Rb2CuAgHfTe4 [C222]; PBEsol; K0: 23 GPa
Pd6Zn2B [Fm-3m]; r2SCAN+D3(BJ)-ATM; DOS within ~0.2 eV of EF: 0.381 states/eV per atom
Ca3CoMnO6 [R-3c]; r2SCAN+rVV10 (remark: doubtful: the run may have ended in a false, metastable or unconverged electronic or spin state); calculated largest energy gap near the Fermi level: 0.859 eV; calculated HOMO-LUMO gap: 0.000 eV; vs measured: Ca3CoMnO6 (R-3c): band gap 1.73 eV (film, UV-visible absorption)
Al2PAs [P3m1], neutral As interstitial, 64-atom cell; LDA (remark: doubtful); net spin magnetization integrated over the cell: 0.000 μB; maximum site-projected spin moment: 0.000 μB
Zr3TiN [R-3m], Se substituting for N, 1 in 7; GAM; DOS within ~0.4 eV of EF: 0.956 states/eV per atom
Nb4NiAs (101) [P4/mcc], t_film = 3.9 Å; r2SCAN; calculated band gap: 0.0 eV
Ba2Ti6O13 [C2/m], titanium-site lanthanum (La_Ti) (site 3 of 3), 1/12 substitution; HSE06; DOS within ~0.4 eV of EF: 0.074 states/eV per atom
α-tin [Fd-3m], substitutional niobium impurity (Nb_Sn), 1/32 substitution; AM05 (remark: doubtful: it includes the strain energy of another functional's geometry); ΔE_sub: 3.5 eV
gamma-TiAl [P4/mmm], Pb substituting for Al, 1 in 16; r2SCAN; DOS within ~0.4 eV of EF: 0.775 states/eV per atom
SnGeSe2 [Cm], neutral Ge vacancy (site 1 of 4), 48-atom cell, from the pure elements; PET-MAD-S 1.6 (machine-learned potential); E_f: -0.3 eV
Pt7Ag4 [C2/m]; r2SCAN; ΔHf: 0.0 eV per atom
KAg3ZrSe4 [P-43m], silver-site cadmium (Cd_Ag), x_Cd = 8.33%; ωB97X (remark: doubtful); net spin magnetization integrated over the cell: 1 μB; maximum site-projected spin moment: 0.105 μB
monazite lanthanum phosphate, oxygen-site fluorine (F_O) (site 2 of 4), 1/16 substitution; HSE06; a: 6.639 Å; lattice parameter b: 7.128 Å; lattice parameter c: 8.460 Å; mean nearest-neighbor distance dNN of the dopant site: 1.590 Å; relative variation of the volume per atom: 2.452 %
La2PdO2 [I4/mmm]; LDA (remark: doubtful: it includes the strain energy of another functional's geometry); ΔHf: -2.7 eV per atom
TiCu8 (110) [I4/mmm], t_film = 10.9 Å; r2SCAN; work function φ: 4.5 eV
Ti6Ir7Al16 [Fm-3m], titanium-site vanadium, 1/6 substitution; HSE06; ΔE_sub: 0.4 eV
WMo2O6 (001) [P42/mnm], t_film = 16.2 Å; TASK; DOS within ~0.2 eV of EF: 0.168 states/eV per atom
rutile tin dioxide [P42/mnm], tin-site manganese (Mn_Sn), 1/8 substitution; HSE06; calculated largest energy gap near the Fermi level: 2.517 eV; calculated HOMO-LUMO gap: 2.517 eV; net spin magnetization integrated over the cell: 3 μB; maximum site-projected spin moment: 2.841 μB; vs measured: undoped SnO2 (P42/mnm): band gap 3.6 eV (300 K, optical)
hexagonal diamond Si [P63/mmc], (10-11) surface, 10.3 Å film, hydrogen-capped; HSE12s; electron affinity (EA): 3.6 eV
Pd5Se [C2/m]; LDA; DOS within ~0.2 eV of EF: 0.784 states/eV per atom
TiGe3O8 [Pmmm], germanium-site antimony (Sb_Ge) (site 2 of 3), 1/9 substitution; PBEsol; ΔE_sub: 1.8 eV
YPt2Al [R-3m], neutral platinum vacancy (V_Pt), 32-atom simulation cell; rev-vdW-DF2; DOS within ~0.4 eV of EF: 0.482 states/eV per atom
WCr [Pm-3m]; PBEsol+DMFT; calculated band gap: 0.0 eV
Ag3PtF7 [Cm], neutral platinum on the silver site (Pt_Ag) (8-fold site), 33-atom supercell, referenced to the pure elements; HSE06 (remark: doubtful: it includes the strain energy of another functional's geometry); E_f: 2.9 eV